Calculated properties

Formula; Space group; System; experiment; Functional; Result
MgCu₂SiTe₄; I4̄2m; -; -; HSE06 with independent particles; "ion-clamped IPA dielectric constant computed on HSE06 bands 7.88; α_HSE06(248 nm) 90.86 per μm"
Ba3ZnO4; P21/m; -; -; r²SCAN; magnetization M 0.0 Bohr magnetons per atom
InAl2P3; Cc; (010) surface; -; r²SCAN; E_surf 0.9 J/m2
MnSnF6; R-3; -; volume = 14.93 Å³/atom (diffraction); r²SCAN; V/N 14 Å³ per atom
Ti4C3; C2/m; -; -; r²SCAN; magnetization M 0.0 Bohr magnetons per atom
arsenopyrite-type RuSbS; -; -; -; r²SCAN; clamped-ion permittivity ε∞ computed with the r2SCAN functional 18.11
delafossite CuGaO2; R-3m; -; -; r2SCANh, of the electrons alone, at long wavelengths; "optical anisotropy Δn 0.282; RI 2.241"
RhBiS; P2₁3; -; -; HSE06; lattice contribution to the thermal conductivity at 300 K, maximum over all directions (Boltzmann transport, HSE06) 30.02 W m-1 K-1
Al₂TbGe₂; P3̄m1; -; -; r2SCAN+rVV10; bulk modulus K 81 GPa
scheelite-type calcium selenate; -; -; -; HSE06; "computed smallest direct gap 5.86 eV; computed SOC-corrected band gap 5.82 eV"
Fe8Zn; I4/mmm; -; -; r2SCAN, from the optical spectrum; ħω_p (Drude) 5.97 eV
In₃Pd₂Ba; Cmcm; -; -; r²SCAN; "ρ 7.96 g/cm3; formation energy with respect to competing phases 9 meV atom⁻¹; atomisation energy per atom 3.55 eV/atom; total DOS at the Fermi energy 0.50 per eV per atom"